{"compound": "hexagonal CdSnSe2", "space_group": "#187", "system": "P = 3 GPa", "method": "r2SCAN+rVV10", "volume [Å³ per atom]": 30.0}
{"compound": "rocksalt ScN", "space_group": "#225", "system": "+2.4% uniaxial strain parallel to [110]", "experimental value": "unstrained ScN (Fm-3m): volume = 11.39 Å³/atom (diffraction)", "method": "DFT-LDA", "volume [Å³ per atom]": 11.1}
{"compound": "hexagonal close-packed Lu", "system": "ε_biax = +1% in the (0001) plane", "experimental value": "unstrained Lu (P63/mmc): volume = 29.50 Å³/atom (diffraction)", "method": "PET-OMAD-S (machine-learned potential)", "volume [Å³ per atom]": 27.5}
{"compound": "monoclinic Ga3InN4", "space_group": "#8", "method": "DFT (PBEsol)", "volume [Å³ per atom]": 12.3}
{"compound": "rhombohedral AlGa3O6", "space_group": "#146", "system": "ε_biax = -2% in the (0001) plane", "method": "PET-OMAD-S (machine-learned potential)", "volume [Å³ per atom]": 9.2}
{"compound": "trigonal Zn2SeTe", "space_group": "#156", "method": "PET-MAD-S 1.6 (machine-learned potential)", "volume [Å³ per atom]": 25.6}
{"compound": "cubic Ba3Co4Sn4", "space_group": "#217", "method": "DFT (PBE)", "volume [Å³ per atom]": 24.0}
{"compound": "trigonal Al6SbAs5", "space_group": "#156", "method": "GFN1-xTB (tight binding)", "volume [Å³ per atom]": 22.3}
{"compound": "orthorhombic Bi2Se3", "space_group": "#62", "system": "ε_biax = +2% in the (100) plane", "experimental value": "unstrained Bi2Se3 (Pnma): volume = 28.11 Å³/atom (diffraction)", "method": "CHGNet 0.3.0+D3(BJ) (machine-learned potential)", "volume [Å³ per atom]": 26.6}
{"compound": "MgZnGe4O10", "space_group": "Amm2", "method": "SevenNet-0 (machine-learned potential)", "volume [Å³ per atom]": 11.1}
{"compound": "orthorhombic TiNb7N8", "space_group": "#65", "method": "DFT (PBEsol)", "volume [Å³ per atom]": 10.4}
{"compound": "orthorhombic Co4HfNbSi4", "space_group": "#65", "system": "ε_biax = +1.6% in the (010) plane", "method": "MACE-MPA-0 (machine-learned potential)", "volume [Å³ per atom]": 13.2}
{"compound": "tetragonal PtPb4", "space_group": "#125", "system": "P = 4.5 GPa", "experimental value": "PtPb4 (P4/nbm) at ambient pressure: volume = 26.55 Å³/atom (diffraction)", "method": "DFT (PBE)", "volume [Å³ per atom]": 26.7}
{"compound": "RuCoNi2Si8", "space_group": "R3m", "system": "at 6 GPa", "method": "DFT (PBE)", "volume [Å³ per atom]": 13.2}
{"compound": "PtIr3GeSi3", "space_group": "Pm", "method": "MACE-MPA-0 (machine-learned potential)", "volume [Å³ per atom]": 15.0}
{"compound": "orthorhombic Mg2Pb3S4Se", "space_group": "#44", "system": "ε_biax = +1% in the (001) plane", "method": "PET-MAD-S 1.6 (machine-learned potential)", "volume [Å³ per atom]": 24.3}
{"compound": "hexagonal Ba3FeN3", "space_group": "#176", "system": "ε_biax = -1.5% in the (0001) plane", "method": "DFT (PBEsol)", "volume [Å³ per atom]": 21.4}
{"compound": "monoclinic NaLiMn2S4", "space_group": "#6", "method": "DFT (PBE)", "volume [Å³ per atom]": 22.0}
{"compound": "RuSe2", "space_group": "Pa-3", "experimental value": "volume = 17.42 Å³/atom (diffraction)", "method": "DFT-LDA", "volume [Å³ per atom]": 17.0}
{"compound": "InAlPAs", "space_group": "Pmm2", "method": "DFT (PBEsol)", "volume [Å³ per atom]": 24.0}
{"compound": "beta-Si3N4", "space_group": "P63/m", "system": "-0.5% uniaxial strain along [0001]", "experimental value": "unstrained Si3N4 (P63/m): volume = 10.39 Å³/atom (200 K, diffraction)", "method": "CHGNet 0.3.0+D3(BJ) (machine-learned potential)", "volume [Å³ per atom]": 10.4}
{"compound": "rhombohedral PbSnP2", "space_group": "#160", "system": "ε_biax = +4.5% in the (0001) plane", "method": "PET-MAD-S 1.6+D3(BJ) (machine-learned potential)", "volume [Å³ per atom]": 32.9}
{"compound": "Y2O3", "space_group": "P21/m", "experimental value": "Y2O3 (Ia-3): volume = 14.90 Å³/atom (295 K, diffraction)", "method": "DFT-LDA", "volume [Å³ per atom]": 13.0}
{"compound": "tetragonal Pb2TiTaO6", "space_group": "#123", "method": "rev-vdW-DF2", "volume [Å³ per atom]": 12.9}